Simulation summary

r2SCAN predicts that SrGe₂O₅ in No. 64 has a bulk modulus B of 123 GPa.
r2SCAN predicts that intermetallic Ti₄NiBi₂ in No. 140 has a maximum local magnetic moment of 0.50 Bohr magnetons, a saturation magnetic polarisation J_s of 0.00 T, an abs(P(E_F)) of 0.00 % and an energy advantage of parallel spin alignment over the best alternative arrangement of -13 meV per magnetic atom.
Boltzmann equation in r²SCAN+rVV10 gives SbSiTe₃ in No. 148 an off-diagonal share of the lattice thermal conductivity at room temperature from r2SCAN Boltzmann transport of 5.28 %, a ratio of largest to smallest principal lattice thermal conductivity at room temperature from the phonon Boltzmann equation at the r²SCAN level of 3.62, a lowest principal lattice thermal conductivity at room temperature from the phonon Boltzmann equation with r2SCAN force constants of 0.73 W/(m·K), a mean ratio of phonon line width to phonon frequency at room temperature (DFT-BTE, r2SCAN) of 1.62 %, a r2SCAN BTE lattice thermal conductivity at room temperature, averaged over x, y and z of 1.99 W/(m·K) and an orientationally averaged lattice contribution to the thermal conductivity for a crystallite size of 20 nm at room temperature (vdW-corrected r2SCAN) of 0.873 W/(m·K). As measured, it has a thermal conductivity of 1 W/(m K) (polycrystal, 310 K, less the electrons' part).
r2SCAN gives Na2Gd2Ti3O10 in I4/mmm a maximum local magnetic moment of 6.91 Bohr magnetons, a saturation magnetic polarisation J_s of 0.00 T and an energy advantage of parallel spin alignment over the best alternative arrangement of -1 meV per magnetic atom.
r2SCAN predicts that Sc₃GeTe₂ in No. 166 has a bulk modulus B of 71 GPa.
r²SCAN+rVV10 gives pyrite-type MgTe2 in Pa-3 a lattice contribution to the thermal conductivity at room temperature, maximized over direction (Boltzmann equation, r2SCAN functional) of 4.39 W/(m·K).
Boltzmann equation in r²SCAN predicts that olivine-type calcium orthogermanate has an off-diagonal share of the lattice thermal conductivity at room temperature from r2SCAN Boltzmann transport of 5.37 %, a ratio of largest to smallest principal lattice thermal conductivity at room temperature from the phonon Boltzmann equation at the r²SCAN level of 1.58, a lowest principal lattice thermal conductivity at room temperature from the phonon Boltzmann equation with r2SCAN force constants of 5.09 W/(m·K), an average frequency-normalised phonon broadening at room temperature at the r2SCAN level of 1.6 % and a r2SCAN BTE lattice thermal conductivity at room temperature, averaged over x, y and z of 7.04 W/(m·K). Experimentally, Ca2GeO4 (cunyite, Pnma) has a thermal conductivity of 3 W/(m K) (298 K, Cr4+-doped laser crystal).
HSE06, with a core hole and no reference predicts that the indium niobium oxide InNb₃O₉ in No. 26 has an average O 1s core-electron binding energy (CEBE) computed with a core hole in HSE06 of 526.32 eV.
r2SCAN predicts that V3GeC2 in P63/mmc has a D_calc of 6.37 g/cm³, a decomposition energy (negative if stable) of 33 meV/atom, an atomization energy per atom of 6.06 eV per atom and a DOS at the Fermi level of 0.70 per eV per atom.
r²SCAN with the coupling to phonons gives MoAl4 in Cm a Sommerfeld coefficient γ (r2SCAN, SOC-corrected where applicable) of 6.27 mJ/(mol K²).
r²SCAN+rVV10 gives Cs₂GeS₃ in No. 64 a D_calc of 3.65 g/cm³, a decomposition energy (negative if stable) of 47 meV/atom and an atomization energy per atom of 3.59 eV per atom.
harmonic phonons (r²SCAN+U, with PBEsol+U's Born charges) predicts that Cu₂NiSiO₅ in No. 12 has a lowest q = 0 optical phonon wavenumber at the r2SCAN+U level (negative for an unstable mode) of 114 cm-1, a r²SCAN+U mean phonon frequency ⟨ω⟩ of 409 cm-1, a r2SCAN+U ZPE of 76.0 meV/atom, a highest lattice vibrational frequency from r2SCAN with a Hubbard U correction of 1021 cm-1, a 1D u_rms(Cu) at 0 K (r2SCAN+U) of 0.0414 angstrom and a mean force constant of the copper sublattice at the r²SCAN+U level of 227.3 N/m.
r²SCAN+rVV10 predicts that the cadmium tin selenide Cd₂SnSe₄ in No. 82 has a bulk modulus B of 35 GPa.
r2SCAN gives Sr2Pd4In3 in Cmce a Drude plasma frequency calculated with r2SCAN of 3.66 eV, an electrical resistivity of a square nanowire 8 nm wide at room temperature (r2SCAN) of 48.8 μΩ·cm, a phonon-limited resistivity at 77 K from the Ziman formula (r2SCAN) of 7.25 μΩ·cm, a Drude relaxation time at room temperature (r2SCAN) of 10.8 fs, a temperature coefficient of resistivity (TCR) due to electron-phonon scattering at room temperature, calculated with r2SCAN of 0.343 % per K and an electrical resistivity anisotropy ratio (max/min) of 1.34.
AMSET without the carriers' screening of phonons (r²SCAN's bands fitted to HSE06's, with spin-orbit coupling) predicts that Cd₃Te₂S in No. 156 has a ratio of POP to total scattering rate for holes in the pristine crystal at T = 600 K of 93 %, a ratio of the maximum p-type power factor along the best axis to the worst-axis power factor at the same carrier concentration (AMSET, 600 K) of 60.7, a peak thermoelectric power factor (PF) for holes along the most favorable axis calculated with AMSET at 600 K of 6.8 μW/(cm K²), an electrical conductivity σ computed with AMSET for 10¹⁹ cm⁻³ hole doping at 600 K of 40 S/cm and a hole mobility at p = 10¹⁹ cm⁻³ and 600 K (AMSET) of 25 cm²/Vs.
a learned potential, quasi-harmonic to first order, on a structure that the potential relaxed and DFT didn't gives Na4NiO4 in P-1 an orientationally averaged coefficient of linear thermal expansion α at room temperature from a machine-learned interatomic potential of 20.7 ×10⁻⁶ K⁻¹, an average Grüneisen parameter at room temperature from a machine-learning potential of 1.26 and a thermal pressure coefficient αK_T at room temperature (MLIP) of 3.35 MPa/K.
r2SCAN gives Ti5Tc3 in P4/mmm a shear modulus G of 64 GPa and an elastic modulus (E) of 170 GPa.
r²SCAN+rVV10 predicts that the rubidium lead oxide Rb₂PbO₃ in No. 36 has an atomic volume of 20.0 A^3/atom. As measured, Rb2PbO3 (Cmc21) has a volume of 20.34 Å³/atom (diffraction).
r²SCAN with independent particles and HSE06's gap, where absorption reaches 1 per μm predicts that the yttrium vanadium oxide Y₃VO₆ in No. 73 has an E(α = 1 μm⁻¹) of 3.14 eV.
PBEsol gives the scandium rhodium germanide Sc₂Rh₃Ge₅ in No. 15 a formation enthalpy of -0.71 eV per atom.
Boltzmann equation in the hybrid HSE06 predicts that ZnGa₄As₄S in No. 160 has a coherence fraction κ_C/κ_L at room temperature (HSE06, BTE) of 1.00 %, a ratio of largest to smallest principal lattice thermal conductivity at room temperature from the phonon Boltzmann equation at the HSE06 level of 1.31, a lattice thermal conductivity along the least conductive direction at room temperature (BTE, HSE06) of 16.83 W/(m·K), a mode-averaged relative phonon linewidth ⟨Γ/ω⟩ (HSE06 + BTE, 300 K) of 1.00 % and an orientation-averaged phonon thermal conductivity at room temperature calculated with the HSE06 hybrid functional of 20.3 W/(m·K).
r²SCAN+U gives CuFe2Nb3O12 in P-1 a net magnetic moment μ of 0.00 μB/atom.
r2SCAN predicts that the copper palladium oxide CuPdO₂ in No. 53 has a shear modulus G of 41 GPa and an elastic modulus (E) of 115 GPa.
r²SCAN+rVV10 predicts that the tantalum arsenide Ta₅As₄ in No. 87 has an atomic volume of 18.3 A^3/atom. When it is measured, the volume is 18.29 Å³/atom (diffraction).